Computed values

Measurements on PbZrO3 (Amm2) find a = 4.134, b = 5.89, c = 5.897 Å (diffraction, on the paper's own axes). Measurements on PbZrO3 (Pbam) find a density of 8.3 g/cm³. DFT-r2SCAN gives the lead zirconium oxide PbZrO3 (Amm2) a density ρ of 7.832 g/cm3, a mean nearest-neighbor separation of 2.101 angstrom, an a-axis length of 4.138 angstrom, a unit-cell parameter b of 5.895 angstrom, a lattice parameter c of 6.022 angstrom and an avg. NN distance at the Zr site (6 neighbors) of 2.110 angstrom.